compound, symmetry, system, method, remark, result, observed
NbW₂MoS₈, Pmm2, "V_{S}⁰ (site 3 of 4), calculated in a cell of 24 atoms", rev-vdW-DF2, -, density of states within about 0.4 eV of the Fermi energy 0.208 states/eV per atom, -
V₄Pd₄Ag₃Au, C2, -, DFT (r2SCAN), doubtful, density of states within about 0.4 eV of the Fermi energy 0.764 states/eV per atom; electron spin polarization in an energy window around EF 28.42 %; largest on-site spin moment 1.989 μB, -
Zr₈N₈TeSe₃, Imm2, -, PET-OMAD-S (machine-learned potential), -, incompressibility 150 GPa, -
SnGe4S2Te3, R3m, "(11-20) surface, 4.1 Å film", DFT-PBEsol, -, γ_surf 0.25 J m-2, -
Ti₃Ag₃S₈, R3̄m, "Ti_{Ag}⁰ (4-fold site), 28 atoms per supercell, pure elements as reference", DFT-PBEsol, -, ΔEf -2.33 eV, -
hexagonal yttrium indium oxide, P6₃cm, "Si_{In}, 1 in every 6 substituted", DFT (LDA), -, theoretical maximum gap around the Fermi energy 2.145 eV; theoretical occupied-unoccupied gap 0.000 eV, "undoped YInO3 (P63cm): band gap 3.8 eV (powder, diffuse reflectance edge)"
Sr2IrN2, I4/mmm, "(001) surface, 6.2 Å film", DFT (r2SCAN), -, avg. NN distance rNN 2.213 angstrom; distance between the top and bottom atomic planes of the slab 3.729 angstrom; minimum interatomic distance 1.849 angstrom, -
ordered PbS₀.₆₂₅Se₀.₃₇₅, P2/m, "Br_{Se} (site 1 of 2), 1 in every 6 substituted", DFT-PBEsol, -, substitution energy -0.07 eV, -
BaMg₂FeH₈, P3̄m1, "(101̄0) facet, slab thickness = 7.8 Å", DFT-PBEsol, -, IP 3.83 eV, -
BaAu4As2, C2/m, "(010) surface, 13.2 Å film", DFT (r2SCAN), -, IP 4.10 eV, -
MnAsSe, -, "(001) film, about 8 Å thick (on the ordered crystal's own axes), with Sb for the outermost As", DFT-PBEsol, -, avg. NN distance rNN 2.364 angstrom; vertical height h between the lowest and highest atoms 7.423 angstrom; first-neighbor distance from a substitutional site to the film's host atoms 2.601 angstrom, -
orthorhombic SrNbO₃, -, "(001) facet, slab thickness = 8.5 Å", DFT-PBEsol, -, density of states within about 0.2 eV of the Fermi energy 0.401 states/eV per atom, -
Sb₃AsSe₆, P2₁/m, "2D sheet, 2 layers thick", HISS, -, IP 5.38 eV, -
ordered Ga₀.₅Al₀.₅N, -, "thin (010)-oriented layer, thickness t ≈ 8 Å", DFT-PBEsol, -, theoretical smallest direct gap 1.806 eV, -
AgCuAl₂S₄, I4̄2m, "(100) facet, slab thickness = 5.3 Å", hybrid DFT (HSE06), -, E_vac − E_CBM 4.75 eV, -
ordered In₀.₄Ga₀.₆P, C2, "Pᵢ⁰, 30 atoms per supercell, pure elements as reference", DFT (LDA), doubtful: it includes the strain energy of another functional's geometry, ΔEf 3.00 eV, -